* strontium copper oxide SrCu2O3 (Cmmm), fluorine incorporated on the oxygen sublattice (3-fold site), 1 out of 18: r2SCAN+rVV10 density of states N(E) averaged over approximately EF ± 0.4 eV 0.305 states/eV per atom
* ordered Ta0.625Nb0.375N (Amm2): HSE12s V/N 10.4 A^3/atom
* SrRhO6At (P312): PBE0 (remark: doubtful) calculated maximum bandgap in the neighbourhood of the Fermi energy 2.222 eV
* ordered InP0.5As0.5 (Pmn21), germanium incorporated on the indium sublattice (next to 4 As), 1 out of 16: DD-r2SCANH calculated maximum bandgap in the neighbourhood of the Fermi energy 0.418 eV, calculated occupied-unoccupied gap 0.000 eV
* Zr2Pt4S6AsSe5 (Cm), well-separated dopants: HSE06+D3(BJ) density of states N(E) averaged over approximately EF ± 0.4 eV 0.161 states/eV per atom
* titanium molybdenum nitride Ti2Mo2N3 (I4/mmm), (100) surface, 4.2 Å thick layer: HSE (remark: doubtful: it includes the strain energy of another functional's geometry) surface energy 1.76 J/m^2
* Hf-Ir-Zn compound Hf4IrZn3 (Pmmm), neutral nitrogen in an interstitial position, 32 atoms per supercell: GGA-PBEsol density of states N(E) averaged over approximately EF ± 0.4 eV 0.526 states/eV per atom
* Zr2TiNi (P4mm), (110) surface, 8.7 Å film: r²SCAN surface energy 1.65 J/m^2
* yttrium scandium copper oxide YScCu2O4 (P-3m1): AM05 calculated maximum bandgap in the neighbourhood of the Fermi energy 2.500 eV, calculated occupied-unoccupied gap 2.500 eV
* manganese nickel silicide Mn2Ni3Si (P63/mmc), zinc incorporated on the silicon sublattice, 1 out of 6: MACE-MPA-0 (machine-learned potential) substitution energy E_sub 1.55 eV
* BaSF (C2/m): SevenNet-0 (machine-learned potential) V/N 23.4 A^3/atom; vs experiment: volume = 22.68 Å³/atom (293 K, diffraction)
* barium scandium tantalum oxide Ba3Sc2TaO9 (P-3m1), neutral native tantalum interstitial, 30-atom supercell, referenced to the pure elements: HSE (remark: doubtful: it includes the strain energy of another functional's geometry) energy of formation -0.18 eV
* molybdenum chromium ruthenium nitride Mo2CrRuN4 (P3m1), (11-20) surface, 5.6 Å thick layer: GGA-PBEsol surface energy 2.27 J/m^2
* La-Rh-Pd compound La2Rh2Pd (P4/mbm), (101) surface, 6.9 Å thick layer: MS-B86bl work function φ 2.56 eV
* copper tin oxide Cu6SnO8 (Fm-3m), neutral tin-on-copper antisite defect, 30 atoms per supercell: GGA-PBEsol density of states N(E) averaged over approximately EF ± 0.4 eV 0.435 states/eV per atom
* ordered Nb2WSi1.5Ge0.5 (Amm2): rev-vdW-DF2 (remark: doubtful: it includes the strain energy of another functional's geometry) excess enthalpy over a mechanical mixture of P4/mbm Nb2WSi2 and P4/mbm Nb2WGe2 1.097 meV/atom
* Ta-Ir-Co-Al compound TaIrCoAl (R3m): r²SCAN calculated maximum bandgap in the neighbourhood of the Fermi energy 0.491 eV, calculated occupied-unoccupied gap 0.491 eV
* Sr-Mg-La-In compound SrMgLaIn (P4mm), (110) surface, 13.9 Å thick layer: r2SCAN+SOC work function φ 3.21 eV
* ordered Hf0.5Zr1.5S3 (C2/m): GGA-PBEsol Debye characteristic temperature from elastic data 383.0 K
* Ba-Ca-Ga compound Ba3CaGa3 (P63/mmc), neutral native gallium interstitial, 42 atoms per supercell: HSE density of states N(E) averaged over approximately EF ± 0.4 eV 0.485 states/eV per atom
* Al4Si (I4/m), (001) surface, 14.1 Å film: GGA-PBEsol work function φ 4.27 eV
* Mg-Ru-Pt compound Mg2RuPt9 (P4/mmm), gold incorporated on the platinum sublattice (site 3 of 4), 1 out of 18: r2SCAN+SOC substitution energy E_sub 0.32 eV
* magnesium manganese oxide MgMn2O8 (P-3m1), two-dimensional crystal, layer count 2: HSEsol calculated bandgap 2.92 eV
* ordered Ga0.75Al0.25P0.75Sb0.25 (R3m), neutral phosphorus monovacancy (next to 4 Ga), 32 atoms per supercell: B3PW91 calculated occupied-unoccupied gap 0.000 eV
* LaNiO6I (P312), (11-20) surface, 10.4 Å thick layer: r2SCAN+rVV10 VBM depth below vacuum 6.06 eV
* Hf-Zr-Ag compound HfZrAg (P4/mmm): MACE-MPA-0 (machine-learned potential) formation energy from the elements -0.11 eV atom⁻¹
* UWB4 (Cmmm), neutral U-on-W antisite, 24-atom cell: GGA-PBEsol mean radial displacement of the defect's first coordination shell (positive outward) 0.093 Å, largest atomic shift in the host crystal 0.211 Å
* GeS2 (P42/nmc), Re substituting for Ge, 1 in 8: vdW-DF-cx (remark: doubtful) net μ_spin per cell 0.002 μB, largest on-site spin moment 0.001 μB
* Cd4ZnSe2Te3 (R3m), (11-20) surface, 8.8 Å film: r²SCAN electron affinity χ 3.90 eV
* ordered AgBS0.5Se1.5 (C2), (100) surface, 13.5 Å thick layer: PBEsol+D3(BJ) electron affinity χ 3.95 eV
* indium aluminum arsenide InAl5As6 (C2), (100) surface, 12.2 Å thick layer: r²SCAN surface energy 0.84 J/m^2
* Ti6V2FePt3N3 (C2/m): PBEsol+DMFT calculated bandgap 0.00 eV